{"compound": "(110) zinc-blende gallium phosphide surface", "space_group": "F-43m", "system": "film 13.5 angstroms in thickness", "method": "DFT (PBEsol)", "surface energy per unit area [J m⁻²]": 0.9, "measured": "surface energy 1.9 J/m² (zinc-blende, (110) face)"}
{"compound": "Li4GeO4", "space_group": "Cmcm", "method": "DFT (PBE)", "mean atomic volume [Å3/atom]": 10, "measured": "volume 9.60 Å³/atom (diffraction)"}
{"compound": "Sn4S5Se3", "space_group": "Pm", "system": "neutral missing sulfur atom (site 5 of 5), simulation box of 24 atoms", "method": "PBE+D3(BJ)", "average outward displacement of the defect's nearest neighbors [Å]": 0.019, "largest displacement of a host atom [Å]": 0.679}
{"compound": "IrAgSi2", "space_group": "Pmn21", "system": "neutral interstitial silicon, simulation box of 32 atoms", "method": "DFT (r2SCAN)", "electronic density of states near the Fermi level (within about 0.4 eV) [states/eV per atom]": 0.272}
{"compound": "TiTaSi4", "space_group": "F222", "system": "neutral titanium on the tantalum site, 36-atom host supercell, chemical potentials taken from the elemental phases", "method": "PET-OMat-S (machine-learned potential)", "E_form [eV]": -0.2}
{"compound": "HfW2Ti5C8", "space_group": "C2/m", "system": "neutral Ti vacancy (site 3 of 3), 32-atom cell", "method": "DFT (r2SCAN)", "electronic density of states near the Fermi level (within about 0.4 eV) [states/eV per atom]": 0.286}
{"compound": "RuCuAl2", "space_group": "P4/mmm", "method": "PET-OMAD-S (machine-learned potential)", "minimum optical phonon frequency ω_min at the Γ point (imaginary modes negative) [cm⁻¹]": 148.2}
{"compound": "Hf3CN2", "space_group": "I4/mmm", "method": "PET-OMAD-S (machine-learned potential)", "formation energy from the elements [eV/atom]": -1.7}
{"compound": "In3GaAs2P2", "space_group": "Amm2", "method": "DFT (r2SCAN)", "G_VRH [GPa]": 34.86, "VRH Young's modulus [GPa]": 88.86, "isotropic Poisson ratio (VRH)": 0.275, "empirically estimated Vickers hardness [GPa]": 5.264, "speed of sound (longitudinal, polycrystalline) [km s⁻¹]": 4.705, "polycrystalline shear wave velocity [km s⁻¹]": 2.623}
{"compound": "GeBiInTe4", "system": "tin incorporated on the bismuth sublattice in a sheet, at an equibiaxial in-plane strain of +1%, 1 of every 4 replaced", "method": "DFT (PBE)", "remark": "doubtful", "vacuum work function [eV]": 4.9}
{"compound": "SiC", "space_group": "R3m", "system": "(11-20) surface, 6.2 Å film", "method": "DFT (PBEsol)", "mean NN distance [Å]": 1.732, "slab thickness between the outermost nuclei [Å]": 4.758, "shortest interatomic distance d_min [Å]": 1.353}
{"compound": "(11-20) Sr2H3I surface", "space_group": "P-3m1", "system": "film 10.6 angstroms in thickness", "method": "hybrid DFT (HSE06)", "theoretical VBM–CBM gap [eV]": 3.1}
{"compound": "(100) Cd2HgF6 surface", "space_group": "Immm", "system": "film 7.7 angstroms in thickness", "method": "DFT (PBEsol)", "E_vac − E_VBM [eV]": 7.4}
{"compound": "IrPtSi2", "space_group": "Pmn21", "system": "bismuth incorporated on the silicon sublattice (site 1 of 2), 1/16 substitution", "method": "SevenNet-l3i5 (machine-learned potential)", "substitution energy E_sub [eV]": 2.1}
{"compound": "(100) hafnium oxide surface", "space_group": "P42/nmc", "system": "film 10.8 angstroms in thickness", "method": "rev-vdW-DF2", "theoretical VBM–CBM gap [eV]": 3.6, "measured": "bulk HfO2 (monoclinic, P21/c): band gap 5.7 eV"}
{"compound": "zirconium nitride", "space_group": "P63/mmc", "method": "DFT (PBEsol)", "remark": "doubtful", "Fermi velocity averaged over the Fermi surface [10⁵ m/s]": 4.758}
{"compound": "protactinium dicarbide", "space_group": "I4/mmm", "method": "DFT (PBEsol)", "formation energy from the elements [eV/atom]": -0.3}
{"compound": "(110) Mo2Co2Ni surface", "space_group": "I4/mmm", "system": "film 5.5 angstroms in thickness", "method": "DFT (PBEsol)", "vacuum work function [eV]": 4.7}
{"compound": "(010) TiTaAl4 surface", "space_group": "Amm2", "system": "film 5.9 angstroms in thickness", "method": "DFT (PBEsol)", "vacuum work function [eV]": 4.4}
{"compound": "K4ZnCd3O6", "space_group": "P1", "method": "MACE-MPA-0 (machine-learned potential)", "polycrystalline shear wave velocity [km s⁻¹]": 2.139, "θ_D from the mean sound velocity [K]": 270.4}
{"compound": "CsOs2O6", "space_group": "I41/amd", "system": "nitrogen incorporated on the oxygen sublattice, 1/24 substitution", "method": "DFT (r2SCAN)", "electronic density of states near the Fermi level (within about 0.4 eV) [states/eV per atom]": 0.511}
{"compound": "In2Ga2PAs3", "space_group": "Cm", "method": "DFT (PBEsol)", "mean atomic volume [Å3/atom]": 25}
{"compound": "Cd2HgZnS4", "space_group": "P3m1", "system": "silver incorporated on the mercury sublattice, 1/4 substitution", "method": "hybrid DFT (HSE06)", "theoretical largest eigenvalue gap in the neighborhood of the Fermi level [eV]": 1.607, "theoretical E_LUMO − E_HOMO [eV]": 0.000}
{"compound": "(11-20) ZrNbN2 surface", "space_group": "P-6m2", "system": "film 9.2 angstroms in thickness", "method": "r2SCAN+rVV10", "vacuum work function [eV]": 4.0}
{"compound": "Nb2AsP", "space_group": "Imm2", "method": "PET-MAD-S 1.6 (machine-learned potential)", "formation energy from the elements [eV/atom]": -0.9}
{"compound": "MoSeTe", "system": "2D form", "method": "MACE-MPA-0 (machine-learned potential)", "formation energy from the elements [eV/atom]": -0.5}
{"compound": "PbCaZrTiO6", "space_group": "I-4", "method": "DFT-LDA", "effective mass of electrons [m_0]": 0.97}
{"compound": "(001) LiAlSi surface", "space_group": "P4/nmm", "system": "film 19.9 angstroms in thickness", "method": "RPBE+D3", "electronic density of states near the Fermi level (within about 0.2 eV) [states/eV per atom]": 0.168}
{"compound": "NbSnPtSe2S4", "system": "2D form", "method": "DFT (PBEsol)", "remark": "doubtful", "electronic density of states near the Fermi level (within about 0.4 eV) [states/eV per atom]": 0.385}
{"compound": "zinc-blende InSb", "space_group": "F-43m", "system": "(110) surface, 9.4 Å film", "method": "DFT (PBE)", "theoretical lowest direct band-gap energy E_dir [eV]": 0.703, "measured": "bulk InSb (sphalerite, F-43m): band gap 0.17 eV (300 K, direct)"}
{"compound": "PtAs", "space_group": "P63/mmc", "system": "Ge substituting for As, 25% Ge", "method": "LDA+SOC", "electronic density of states near the Fermi level (within about 0.4 eV) [states/eV per atom]": 0.449}
{"compound": "Hf2ZrSe6", "space_group": "C2/m", "system": "2D form, 2-layer stack", "method": "vdW-DF-C09", "E_vac − E_CBM [eV]": 5.2}